Calculated properties

| crystal | space group | functional | computed band gap [eV] | experiment |
|---|---|---|---|---|
| CaFe2O4-type BaLa2O4 | - | HSE06 hybrid DFT | 4.57 | - |
| LiNO3 | R-3 | HSE06 hybrid DFT | 4.60 | - |
| Ag4In4(TeO4)(SO4)7 | Cm | HSE06 hybrid DFT | 3.58 | - |
| CaMgSnS4 | No. 10 | HSE06 hybrid DFT | 2.17 | - |
| KScS2 | R-3m | HSE06 hybrid DFT | 2.82 | - |
| Gd3Bi5O12 | I-43m | HSE06 hybrid DFT | 3.86 | - |
| zincblende magnesium sulfide | - | HSE06 with spin-orbit coupling | 4.50 | - |
| tungsten sulfoselenide | No. 187 | HSE06 hybrid DFT | 1.19 | WSeS (P3m1): optical gap 1.9 eV (film, 1 layer, 0 K, photoluminescence) |
| VSn3 | No. 136 | DFT (PBEsol) | 0.00 | - |
| In4Al4Se3S5 | No. 9 | HSE06 hybrid DFT | 2.19 | - |
| AgBi2TaTe2O10 | P-1 | HSE06 hybrid DFT | 3.07 | - |
| CuZnSc2GaO6 | No. 160 | HSE06 hybrid DFT | 2.97 | - |